Simulation summary

RbKNaP (space group P63mc) by r2SCAN0 => theoretical band gap 1.73 eV
strontium difluoride (space group P4_2/mnm) by hybrid DFT (HSE06) => theoretical band gap 8.40 eV
Pb2Sn3HgS6 (space group Cm) by vdW-DF-cx => theoretical band gap 0.59 eV
ScPd2Si2 (space group I4/mmm) by hybrid DFT (HSE06) => theoretical band gap 0.00 eV
RbKCsTiOF5 (space group Imm2) by DFT (r2SCAN) => theoretical band gap 4.66 eV
Cu3Au-type Pd3Sn by HSE03 => theoretical band gap 0.00 eV
half-Heusler HfCoBi (space group F-43m) by sX-LDA => theoretical band gap 0.46 eV
In5AlAs6 (space group Pmm2) by r2SCAN0 => theoretical band gap 1.49 eV
HgCdSe2 (space group Pmc21) by r2SCAN0 => theoretical band gap 1.51 eV
beta-molybdenum diboride (space group R-3m) by PBEsol+DMFT => theoretical band gap 0.00 eV; vs experiment: MoB2 (phase not stated): band gap 0 eV (a metal, no gap)
ordered Ge0.5Si0.5O2 (space group I4_1md), +2% [110] uniaxial strain by GW (G0W0@r2SCAN) => theoretical band gap 6.03 eV
Hg3SSeTe (space group Imm2) by sX-LDA => theoretical band gap 0.00 eV
ordered Mg0.75Zn0.25O (space group P-43m), external pressure of 4 GPa by EV93 => theoretical band gap 3.36 eV
MoCu2 (space group Fd-3m), lattice parameters set to MoNi2 values by WC => theoretical band gap 0.00 eV
Y2Ir2Cu (space group Immm), on the lattice of Y2Ir2Ag by hybrid DFT (HSE06) => theoretical band gap 0.00 eV
CaHe2TiF6 (space group Fm-3m), lattice parameters set to CaHe2ZrF6 values by MS2 => theoretical band gap 5.21 eV
Li2CdSnBr6 (space group R3) by AM05 => theoretical band gap 2.48 eV
InAlPSb (space group Pmm2) by B3LYP => theoretical band gap 1.08 eV
BePb4SSe4 (space group R3m) by hybrid DFT (HSE06) => theoretical band gap 1.20 eV
ordered Hg0.375Zn0.625S0.875Se0.125 (space group P3m1) by hybrid DFT (HSE06) => theoretical band gap 1.32 eV
ordered In0.5Al0.5 (space group C2/m) by HISS+SOC (remark: doubtful: it relaxed to a cell whose proportions differ from the given one's by over 8%) => theoretical band gap 0.00 eV
calcium magnesium nitride (space group P-3m1) by hybrid DFT (HSE06) => theoretical band gap 3.25 eV; vs experiment: band gap 3.2 eV (trigonal P-3m1, powder, 300 K, diffuse reflectance)
CsAcS2 (space group R-3m) by HISS => theoretical band gap 3.94 eV
delafossite copper indium oxide (space group R-3m) by hybrid DFT (HSE06) => theoretical band gap 1.70 eV